Computed values

| crystal | symmetry | case | method | remark | result | observed |
|---|---|---|---|---|---|---|
| trigonal K₂Mg₂Si₂O₇ | P3̄1m, No. 162 | (101̄0) surface plane, 13.2 Å thick film | HSE | - | electron affinity 0.57 eV | - |
| tetragonal Ta₂Ni₃ | P4/nmm, No. 129 | (100) surface plane, 9.4 Å thick film | GGA-PBEsol | - | density of states within about 0.2 eV of the Fermi level 0.871 states/eV per atom | - |
| tetragonal Sc₃VRu₄ | P4/mmm, No. 123 | substitutional hafnium on the scandium site (14-fold site), 1 out of 12 | r²SCAN | - | density of states within about 0.4 eV of the Fermi level 0.505 states/eV per atom | - |
| rhombohedral Ti₃CrC₄ | R3̄m, No. 166 | - | HSE | - | density of states within about 0.4 eV of the Fermi level 0.201 states/eV per atom; spin polarisation near the Fermi level 50.20 %; largest spin moment on one atom 2.176 μB | - |
| Cs2AgF5 | P4/mmm | neutral Ag vacancy, 32-atom cell, from the pure elements | SevenNet-l3i5 (machine-learned potential) | doubtful: it relaxed to a cell whose proportions differ from the given one's by over 8% | formation energy 4.33 eV | - |
| tetragonal Sr₂TcO₄ | I4/mmm, No. 139 | (001) surface plane, 12.8 Å thick film | r²SCAN+rVV10 | - | density of states within about 0.2 eV of the Fermi level 0.322 states/eV per atom | - |
| La6AlSb2 | P-62m | - | r²SCAN | - | lattice constant a 8.610 Å; lattice constant c 4.575 Å; density 6.241 g/cm³; mean distance to the nearest neighbour 3.264 Å; shortest distance between two atoms 3.117 Å | - |
| Ge2SSe | Pmc21 | sheet, 2 layers | GLLB-SC | - | computed band gap 1.93 eV | bulk Ge2SSe (alloy, Pnma): band gap 1.38 eV (polarised absorption and photoreflectance) |
| PtSe₂Br₂ | - | neutral missing selenium atom in a sheet, 20 atoms/cell | GGA-PBEsol | doubtful | electron affinity 5.72 eV | - |
| Cu6Se3SCl4 | R3 | - | r²SCAN | - | volume 21.7 Å³ per atom | - |
| rhombohedral zinc metasilicate | R3m, No. 160 | substitutional nitrogen on the oxygen site (site 1 of 3), doped with 8.33% nitrogen | r²SCAN | - | net spin moment of the cell 0.999 μB; largest spin moment on one atom 0.561 μB | - |
| trigonal Y₃ZnAg₂ | P3̄m1, No. 164 | - | r²SCAN | - | volume 23.5 Å³ per atom | - |
| Mg2Ag4SnGeSe8 | C2 | - | GGA-PBEsol | - | formation energy -0.43 eV per atom | - |
| Hf3NbAl2C2 | P3m1 | (11-20) surface, 8.0 Å film | optB88-vdW | - | computed band gap 0.00 eV | - |
| tetragonal HfCo₂Al₅ | I4/mmm, No. 139 | - | PET-OMat-S (machine-learned potential) | - | elastic constant C44 95.36 GPa; Poisson's ratio (Hill average) 0.202; longitudinal speed of sound in a polycrystal 6.364 km/s; transverse speed of sound in a polycrystal 3.889 km/s; elastic Debye temperature 525.3 K | - |
| trigonal Fe₂Co₃Ge | P3̄m1, No. 164 | neutral missing germanium atom, 36-atom supercell, elemental reference states | GGA-PBEsol | - | formation energy 2.25 eV | - |
| tetragonal Mg₄AlSn | P4/mmm, No. 123 | (101) surface plane, 3.9 Å thick film | r²SCAN | - | work function 3.76 eV | - |
| Pt2S2SeTe | P2/m | neutral Pt vacancy (next to 4 S and 2 Se), 24-atom cell, from the pure elements | PET-MAD-S 1.6 (machine-learned potential) | doubtful: it includes the strain energy of another functional's geometry | formation energy 3.07 eV | - |
| hexagonal dizirconium silicide | P6̄2m, No. 189 | (101̄0) surface plane, 19.0 Å thick film | HSE | - | density of states within about 0.2 eV of the Fermi level 0.539 states/eV per atom | - |
| monoclinic Hf₂ZrSnS₈ | C2/m, No. 12 | ultrathin sheet, 3-layer | rVV10 | - | hole mass (harmonic mean over directions) 8.167 m_e | - |
| Ti5NbNi6Ag3 | Cm | far pair | GGA-PBEsol | - | density of states within about 0.4 eV of the Fermi level 0.865 states/eV per atom; interaction energy of the pair (negative for attraction) 0.004 eV | - |
| hexagonal ordered Ge₀.₇₅Si₀.₂₅C | P6̄m2, No. 187 | neutral germanium self-interstitial, 32 atoms/cell | r²SCAN+D3(BJ) | - | largest shift of a host atom 1.104 Å | - |
| PdAg4Sn | C2/m | - | MACE-MPA-0 (machine-learned potential) | - | shear modulus (Hill average) 22.05 GPa; Young's modulus (Hill average) 60.66 GPa; Poisson's ratio (Hill average) 0.375; longitudinal speed of sound in a polycrystal 3.333 km/s; transverse speed of sound in a polycrystal 1.488 km/s; elastic Debye temperature 189.9 K | - |
| trigonal Ca₂Au₃Zn₆ | P31m, No. 157 | neutral missing calcium atom, 33-atom supercell, elemental reference states | r²SCAN | doubtful | formation energy 3.24 eV | - |
| triclinic Sn₃Te₂S₂ | P1̄, No. 2 | substitutional bismuth on the tellurium site, 1 out of 10 | SOGGA | doubtful: it includes the strain energy of another functional's geometry | substitution energy 0.62 eV | - |
| YScGa | - | thin film exposing the (100) face, approximately 8 Å thick, indexed in the ordered unit cell, with Al on the outermost Ga sites | r²SCAN | - | work function 4.15 eV | - |
| Sr2Zn6Ga3 | P-62m | - | MACE-MPA-0 (machine-learned potential) | without LO-TO splitting | highest zone-center phonon 174 cm⁻¹ | - |
| trigonal BaCuTeO₆ | P312, No. 149 | (112̄0) surface plane, 7.7 Å thick film | SG4 | - | work function 6.43 eV | - |
| rhombohedral Nb₂W₂O₁₁ | R3̄m, No. 166 | ultrathin sheet, 2-layer | r²SCAN+D3(BJ) | - | ionization energy 9.33 eV | - |
| orthorhombic GeSi₈C₃ | Pmm2, No. 25 | neutral missing carbon atom (next to 2 C), 48 atoms/cell | r²SCAN | - | mean outward shift of the defect site's first shell of neighbours 0.530 Å; largest shift of a host atom 0.532 Å | - |
| FeCo4Pt | P6/mmm | (10-10) surface, 6.9 Å film | r²SCAN | - | density of states within about 0.2 eV of the Fermi level 0.688 states/eV per atom; spin polarisation near the Fermi level -63.78 %; largest spin moment on one atom 3.091 μB | - |
| orthorhombic RuCo₃Cu₄Au | Imm2, No. 44 | - | GGA-PBEsol | - | magnetic moment 0.70 μB per atom | - |